Calculated properties

ScAu<sub>2</sub>Sn (R-3m) | PBEsol | ρ 12.08 g cm⁻³ | average nearest-neighbor distance 2.919 angstrom | lattice constant a 4.767 angstrom | unit-cell parameter c 11.68 angstrom | average of the 8 shortest interatomic distances from the Sc site 2.920 angstrom
Mg4ZnS5 (R3m), +0.75% uniaxial strain along [11-20] | HSE06 | calculated band gap 3.9 eV
NiAgSn8 (C222) | LDA (remark: doubtful: it includes the strain energy of another functional's geometry) | formation enthalpy -0.1 eV/atom
Fe<sub>2</sub>NiRhGe<sub>8</sub> (Immm) | PBEsol | formation enthalpy -0.1 eV/atom
UNi<sub>5</sub>Al<sub>2</sub> (I4/mmm) | PBEsol | average DOS within approximately ±0.2 eV of the Fermi level 1.099 states/eV per atom | near-E<sub>F</sub> spin polarization 75.07 % | largest local spin magnetic moment μ<sub>spin</sub> 0.990 Bohr magnetons
CdTi<sub>2</sub>Mo (P4/mmm) | r²SCAN | ρ 7.302 g cm⁻³ | average nearest-neighbor distance 2.764 angstrom | lattice constant a 3.250 angstrom | unit-cell parameter c 6.549 angstrom | average of the 9 shortest interatomic distances from the Ti site 2.829 angstrom
ordered Sn<sub>0.625</sub>Si<sub>0.375</sub> (P-4m2) | MACE-MPA-0 (machine-learned potential) | bulk elastic modulus 53 GPa
Mo<sub>3</sub>MnSe<sub>8</sub> (R-3m), cell parameters taken from Cr<sub>3</sub>MnSe<sub>8</sub> | r2SCAN+rVV10 | average nearest-neighbor distance 2.537 angstrom | average of the 6 shortest interatomic distances from the Mo site 2.556 angstrom
InSb<sub>3</sub>S<sub>2</sub>Se<sub>2</sub>Te<sub>2</sub> (Cm) | rev-vdW-DF2 | average DOS within approximately ±0.2 eV of the Fermi level 0.020 states/eV per atom
NiCu<sub>6</sub> (C2/m) | PBEsol | volume 11 Å³ per atom
Pd<sub>2</sub>Cu<sub>3</sub> (I4/mmm) | EAM (force field) (remark: doubtful: it relaxed to a cell whose proportions differ from the given one's by over 8%) | min. optical phonon freq. at Γ (imag. as negative) 108.9 cm-1
LuVPO (Pmma), (100) biaxial strain, ε = -1% | MACE-MPA-0+D3(BJ) (machine-learned potential) | volume 16 Å³ per atom
BaLuP2O8 (P-3m1) | HSE06 | volume 16 Å³ per atom
In<sub>5</sub>GaP<sub>3</sub>Sb<sub>3</sub> (P3m1), ε_[0001] = +2.4%, uniaxial | r²SCAN | mean transverse normal strain -0.499 %
ZrGaAl2 (I4/mmm) | MS1 | average DOS within approximately ±0.2 eV of the Fermi level 0.304 states/eV per atom | average Fermi velocity 6.895 10⁵ m/s
CrCo<sub>4</sub>Ga<sub>3</sub> (P4/mmm) | LDA | elastic modulus C<sub>13</sub> 213.3 GPa | elastic modulus C<sub>33</sub> 261.6 GPa | elastic modulus C<sub>44</sub> 135.5 GPa | largest local spin magnetic moment μ<sub>spin</sub> 1.385 Bohr magnetons | magnetocrystalline anisotropy energy E<sub>MCA</sub> (positive favors an easy axis) 0.032 meV/atom | E<sub>MCA</sub>/V (easy axis positive) 0.467 MJ/m³
CdAg2C2O6 (P-3) | r2SCAN+rVV10 | volume 13 Å³ per atom
C<sub>16</sub>H<sub>30</sub>Si<sub>2</sub> (P-1), at 1.5 GPa | PBEsol | m<sub>h</sub>* (harmonic average over directions) 2.662 m_0
CdSiN<sub>2</sub> (I-42d), (001) biaxial strain, ε = +2.4% | HSE06 | ε<sub>⊥</sub> (normal to the (001) plane) -3.335 %
NbVBr<sub>6</sub> (P-31m) | HSE06+D3(BJ) | calculated band gap 1.2 eV
Mg<sub>2</sub>LaTaO<sub>6</sub> (R-3) | HSE06 | calculated smallest direct gap 5.917 eV | median optical excitation energy 10.20 eV
ordered ZrS<sub>1.5</sub>Se<sub>0.5</sub> (Fmm2), at 12 GPa | r2SCAN+D3(BJ) | volume 17 Å³ per atom
Al<sub>3</sub>Mo<sub>2</sub>Cu (P4/mmm), (001) biaxial strain, ε = +2% | PBEsol | average DOS within approximately ±0.2 eV of the Fermi level 0.565 states/eV per atom | strain energy 8.673 meV/atom | average in-plane stress (σ<sub>xx</sub> + σ<sub>yy</sub>)/2 (tensile > 0) 4.669 GPa
VRh (Cmmm), -2% biaxial strain in the (001) plane | r²SCAN | longest Rh bond length in the first coordination shell 2.850 angstrom | ε<sub>⊥</sub> (normal to the (001) plane) 1.690 %
La<sub>4</sub>RhAg<sub>3</sub> (Pmm2), -2.25% (100) biaxial strain, out-of-plane dimension fixed | PBEsol | average DOS within approximately ±0.2 eV of the Fermi level 0.918 states/eV per atom | strain energy 12.38 meV/atom | average in-plane stress (σ<sub>xx</sub> + σ<sub>yy</sub>)/2 (tensile > 0) -3.498 GPa
ordered Al<sub>0.5</sub>In<sub>2.5</sub>Zr<sub>2</sub> (P4/mmm) | PBEsol | volume 21 Å³ per atom
MnPd<sub>2</sub> (Cmcm) | HSE06 (remark: not the ground state) | calculated band gap 0.0 eV
Ga7AlS8 (P3m1) | rVV10 | elastic modulus C<sub>33</sub> 41.18 GPa | elastic modulus C<sub>44</sub> 9.27 GPa | ν<sub>H</sub> 0.259 | m<sub>h</sub>* (harmonic average over directions) 0.399 m_0
C<sub>18</sub>H<sub>12</sub>N<sub>4</sub> (P-1), at 0.5 GPa | HISS (remark: doubtful) | m<sub>h</sub>* (harmonic average over directions) 0.765 m_0
CoFeBi<sub>2</sub>O<sub>8</sub> (Cmmm), (100) biaxial strain, ε = +0.75% | HSE06 | calculated band gap 0.0 eV
Ba<sub>3</sub>ZnO<sub>4</sub> (Amm2) | HSE06 | ρ 5.060 g cm⁻³ | average nearest-neighbor distance 2.276 angstrom | lattice constant a 4.011 angstrom | unit-cell parameter b 9.885 angstrom | unit-cell parameter c 8.962 angstrom | average of the 4 shortest interatomic distances from the Zn site 2.116 angstrom
SrLaCuS<sub>3</sub> (Cmcm), ε_[010] = -0.8%, uniaxial | GAM | calculated band gap 1.8 eV; vs experiment: unstrained SrLaCuS3 (alloy, Pnma): band gap = 1.86 eV (diffuse reflectance)